DFT results

formula & symmetry & system & functional & remark & result & experimental value \\
\hline
CaOsFeP2 & I-4m2 & - & TM & - & calculated E_gap 0.00 eV & - \\
Co3Ga2In2 & R-3m & biaxially strained by +1.5% in the (10-10) plane & PBEsol & - & electronic DOS in a window of about ±0.2 eV centered on the Fermi energy 0.868 states/eV per atom; energy relative to the unstrained structure 4.505 meV per atom; avg. in-plane stress (+ = tension) 3.368 GPa & - \\
Ga13C2 & R-3m & - & PET-OMat-S (machine-learned potential) & - & elastic constant C44 31.29 GPa; Poisson's ratio (Hill) 0.255; polycrystalline longitudinal sound velocity 4.546 km/s; polycrystalline transverse sound velocity 2.607 km/s; elastic Debye temperature θD 315.1 K & - \\
Ne & Im-3m & at p = 2 GPa & optB86b-vdW & - & CBM effective mass 0.74 mₑ & Ne (solid, Fm-3m) at ambient pressure: electron mass = 0.5 m_e (from Wannier series of Xe impurity, impurity exciton spectra) \\
PbSnO3 & R-3 & - & r²SCAN & - & lattice constant a 5.448 Å; lattice parameter c 20.05 Å; density 7.227 g cm⁻³; avg. NN distance rNN 2.112 Å; shortest bond length from Pb to its first coordination sphere 2.269 Å; maximum first-shell Pb–neighbour separation r_max 2.269 Å & PbSnO3 (phase not stated): density = 8.1 g/cm³ \\
layered perovskite Sr2Nb2O7 & Cmc2_1 & under uniaxial strain of -1.6% in the [001] direction & r²SCAN & - & maximum first-shell O–neighbour separation r_max 2.217 Å; average Poisson strain 0.447 % & - \\
Zn3SiSe2F6 & P-3m1 & lattice fixed to that of Zn3SiS2F6 & SCAN+rVV10 & - & calculated E_gap 3.34 eV & - \\
NiPtBi3 & P2_1/m & under uniaxial strain of +1.5% in the [001] direction & PET-OMAD-S (machine-learned potential) & - & energy relative to the unstrained structure 0.885 meV per atom; axial stress under uniaxial loading (tensile positive) 0.849 GPa & - \\
C6H22Br4N2Sn & P-1 & - & rVV10 & - & calculated direct band gap 3.629 eV & - \\
VNi & Pm-3m & - & r²SCAN & doubtful: the cell is unstable against strain in DFT & elastic constant C11 142.3 GPa; elastic constant C12 207.6 GPa; elastic constant C44 120.4 GPa & - \\
WRhNi2 & I4/mmm & - & PET-OMat-S (machine-learned potential) & - & lowest zone-centre optic mode frequency (negative when imaginary) 135.0 1/cm & - \\
orthorhombic Ni4B3 & - & - & PBEsol & - & atomic volume 8.2 Å³/atom & volume = 8.36 Å³/atom (diffraction) \\
GaCoF6 & R-3 & - & WC & - & magnetization M 0.50 μB/atom & - \\
BaV3O8 & P2_1/m & - & PBEsol+DMFT & - & maximum long-time d-shell magnetic moment in the paramagnetic phase 0.886 μ_B; maximum instantaneous local moment of a d shell 1.591 μ_B & - \\
C4Cl3CoO4Pb & R3 & - & LDA+U & doubtful & directional harmonic mean hole mass ⟨1/mh*⟩⁻¹ 3.324 mₑ & - \\
FeAu4Cu3 & Pmmm & - & PBEsol+SOC & - & magnetization M 0.37 μB/atom & - \\
SrPtGe3 & I4mm & biaxially strained by -1.5% in the (001) plane & r²SCAN & - & lattice constant a 4.446 Å; lattice parameter c 10.27 Å; density 8.191 g cm⁻³; avg. NN distance rNN 2.650 Å; shortest bond length from Ge to its first coordination sphere 2.476 Å; maximum first-shell Ge–neighbour separation r_max 2.689 Å & unstrained SrPtGe3 (I4mm): a = 4.486, c = 10.136 Å (X-ray powder diffraction) \\
SnO2 & I-42d & - & LDA & doubtful: it relaxed to a cell whose proportions differ from the given one's by over 8% & compression modulus 9 GPa & SnO2 (cassiterite, P42/mnm): bulk modulus = 218 GPa (isothermal) \\
C4Te6 & P2_1/c & - & LDA & doubtful: it includes the strain energy of another functional's geometry & formation energy from the elements 1.00 eV/atom & - \\
B2 BaO & - & - & AFQMC & - & compression modulus 89 GPa & BaO (NaCl type, Fm-3m): bulk modulus = 69 GPa \\
Ta2CoZn & P4/mmm & - & PET-OMat-S (machine-learned potential) & - & formation energy from the elements -0.04 eV/atom & - \\
ZrSi2 & P6422 & - & MS0 & - & electronic DOS in a window of about ±0.2 eV centered on the Fermi energy 0.400 states/eV per atom & - \\
SnPtS2Te2 & Imm2 & - & r²SCAN & - & electronic DOS in a window of about ±0.4 eV centered on the Fermi energy 0.177 states/eV per atom & - \\
Ti2RuNiAs2 & I-42d & - & BLYP & - & CBM effective mass 1.13 mₑ & - \\
ScHfCoNi & F-43m & - & r²SCAN & - & calculated E_gap 0.00 eV & - \\
Ta2MoS4Se2 & P-6m2 & +3% biaxial strain in the (0001) plane & LDA & - & atomic volume 20.0 Å³/atom & - \\
Sn2Hg3Se2Te3 & C2/m & - & r²SCAN & - & atomic volume 27.8 Å³/atom & - \\
La3Ni2Ge2 & Immm & - & PBEsol & - & elastic Debye temperature θD 201.2 K & - \\
CsIn3 & I-4m2 & -1% uniaxial strain along [001] & PBEsol & - & energy relative to the unstrained structure 0.778 meV per atom; axial stress under uniaxial loading (tensile positive) -0.551 GPa & - \\
Cd4Zn2S3Te3 & Cm & - & r²SCAN & - & calculated E_gap 0.56 eV & - \\
LaF2I & R-3m & biaxially strained by -1.5% in the (0001) plane & rev-vdW-DF2 & - & atomic volume 21.8 Å³/atom & - \\
LaPo & Fm-3m & - & optB88-vdW & - & compression modulus 51 GPa & - \\